First-principles data

compound & space group & case & experiment & method & remark & result \\
\hline
tetragonal HgAg2GeTe4 & I-4 & - & - & r²SCAN & - & lowest antisite pair formation energy 0.14 eV \\
CeNiPb & F-43m & (210) surface, no spin & - & r²SCAN & - & surface formation energy 1.22 J/m^2 \\
tetragonal CdBaPF & P4/nmm & - & - & DD-RSH-CAM with spin-orbit coupling & - & calculated energy band gap 2.23 eV \\
T1-phase sodium metaniobate & - & - & - & a search for hops corrected in HSE06 (with a learned potential, which alone relaxed some or all structures) & here with no correction for the supercell's size & O vacancy migration barrier for 3D diffusion (HSE06) 0.38 eV \\
rhombohedral Hf4C3N & R-3m & - & - & GGA-PBEsol & - & atomic volume 12.1 Å3/atom \\
trigonal GaGeO3 & P-31m & start: r²SCAN & - & G₀W₀@r²SCAN & - & lowest direct r2SCAN+G0W0 bandgap 4.79 eV; direct QP gap minus fundamental QP gap (G_0W_0 from r2SCAN) 0.06 eV \\
hexagonal Sn3Pb3Y10 & P-62m & - & - & r²SCAN & the magnetic order is undecided & site magnetic moment (max.) 0.06 μ_B; μ_0M_s 0.02 T; spin polarization ratio at the Fermi energy (absolute value) 2 %; ferromagnetic stabilization energy relative to the lowest competing magnetic order 1 meV per magnetic atom \\
rhombohedral SnSc2P & R-3m & - & - & r²SCAN & - & atomic volume 21.7 Å3/atom \\
L10 PtCo & P4/mmm & double counting: fixed, kelvin: 600 & PtCo (phase not stated): band gap 0 eV (metallic, no gap) & r²SCAN+DMFT at 600 K with a fixed double counting, paramagnetic & - & Eg (DMFT, paramagnetic) 0.0 eV \\
D0a Ni3Ta & - & - & volume 12.34 Å³/atom (diffraction) & r²SCAN+rVV10 & - & atomic volume 11.9 Å3/atom \\
YZnAsO & P4/nmm & - & - & r²SCAN+rVV10 & - & D_calc 6.00 g/cc; ΔE vs. competing phases -39 meV per atom; cohesive energy of the solid 5.05 eV atom⁻¹ \\
monoclinic HgPbAg2TeSe3 & Cm & neutral Ag monovacancy, Ag-rich & - & r²SCAN+rVV10 & - & energy of formation 0.56 eV \\
cubic Zn6Hf6N & Fd-3m & - & - & r²SCAN+rVV10 & - & incompressibility 134 GPa \\
orthorhombic ZrAsTe & Immm & - & - & r²SCAN & - & atomic volume 24.1 Å3/atom \\
trigonal CuNi2 & P-3m1 & - & - & r²SCAN & - & site magnetic moment (max.) 0.70 μ_B; μ_0M_s 0.46 T; spin polarization ratio at the Fermi energy (absolute value) 73 %; ferromagnetic stabilization energy relative to the lowest competing magnetic order 5 meV per magnetic atom \\
orthorhombic NiLaB3O7 & Cmme & - & - & r²SCAN & - & magnetic moment 0.00 μB per atom \\
orthorhombic ScSbTe3 & Pnma & - & - & DD-RSH-CAM with spin-orbit coupling & - & calculated excess of the smallest direct bandgap over the fundamental bandgap at the DD-RSH-CAM level 0.03 eV \\
tetragonal Ga5CoSc (112) surface & P4/mmm & - & - & r²SCAN & on (112), O next to Sc, H to Ga and Sc & dissociation barrier of adsorbed H2O (r2SCAN) 0.85 eV; r2SCAN activation energy for H2O dissociation from the gas phase 0.08 eV; transition-state energy ETS for dissociative adsorption of H2O (r²SCAN) 0.084 eV \\
rhombohedral BiSbTe2S & R3m & - & - & r²SCAN+D4 & - & atomic volume 31.2 Å3/atom \\
rhombohedral Ga4ZnAs4S & R3m & - & - & r²SCAN & - & ΔHf -0.54 eV atom⁻¹ \\
hexagonal Zr5Sb3 (11-22) surface & P6_3/mcm & - & - & r²SCAN+rVV10 & - & E_vac − EF 3.76 eV \\
Lu2Pd2Sn & P4/mbm & - & - & r²SCAN & - & magnetic moment 0.00 μB per atom \\
tetragonal Zr3GeO8 (001) surface & I-42m & - & - & r²SCAN & with the H2O split & energy change upon H2O adsorption on a metal or metalloid ion -1.27 eV; cation-site adsorption energy of H2O relative to that of NH3 -0.09 eV \\
rhombohedral ZnCdTeSe & R3m & - & - & r²SCAN+rVV10 & - & D_calc 5.65 g/cc; ΔE vs. competing phases 32 meV per atom; cohesive energy of the solid 2.70 eV atom⁻¹ \\